compound  space group  system  observed  theory  remark  result
tetragonal AlNi6Cr  #123  on the lattice of CrNi6Sn  -  DFT (r2SCAN)  doubtful: a control may not isolate what it is meant to, or may not be quite as described  maximum spin magnetic moment on a single atom 2.324 μ_B
rhombohedral TmKSe2  #166  -  -  hybrid DFT (HSE06)  -  maximum spin magnetic moment on a single atom 1.956 μ_B
tetragonal HfCoCu2Se4  #121  -  -  DFT (r2SCAN)  -  maximum spin magnetic moment on a single atom 2.369 μ_B
NaMoIn2F6  I4/mmm  -  -  hybrid DFT (HSE06)  -  maximum spin magnetic moment on a single atom 2.595 μ_B
trigonal SnVZrS6  #156  -  -  r²SCAN0  -  maximum spin magnetic moment on a single atom 1.246 μ_B
MnTe  P42/mnm  -  MnTe (hexagonal NiAs type, P63/mmc): ordered moment 4.8 μB (for Mn, neutron diffraction)  DFT (r2SCAN)  not the ground state  maximum spin magnetic moment on a single atom 4.356 μ_B
tetragonal Nb2CuO6  #136  -  -  optB86b-vdW+U  -  maximum spin magnetic moment on a single atom 0.686 μ_B
Cr4SnS8  F-43m  spins parallel  -  HSEsol  -  maximum spin magnetic moment on a single atom 3.020 μ_B
triclinic ReTe2Cl12  #2  +2.4% uniaxial strain along [001]  -  PBEsol+SOC  -  maximum spin magnetic moment on a single atom 2.067 μ_B; largest magnitude of the atomic orbital moment μL 0.078 μ_B
Mn4TaNbO9  P3c1  -  -  hybrid DFT (HSE06)  -  maximum spin magnetic moment on a single atom 4.576 μ_B
MgVO3  R-3  spins alternating (10-10) planes  -  r²SCAN-L  -  maximum spin magnetic moment on a single atom 0.887 μ_B
monoclinic OsSc2LiO6  #14  +1.5% biaxial strain in the (001) plane, other dimensions held  -  hybrid DFT (HSE06)  -  maximum spin magnetic moment on a single atom 2.215 μ_B
orthorhombic NiScO3  #62  spins ferromagnetic  -  DFT (r2SCAN)  -  maximum spin magnetic moment on a single atom 0.920 μ_B
cubic InRuCaBaO6  #216  -  -  MVS  not the ground state  maximum spin magnetic moment on a single atom 2.109 μ_B
tetragonal CoHf2N2  #139  -  -  r²SCAN-L  doubtful  maximum spin magnetic moment on a single atom 0.834 μ_B
NiCN2  P63/mmc  on the lattice of PbCN2  -  DFT (r2SCAN)  -  maximum spin magnetic moment on a single atom 1.607 μ_B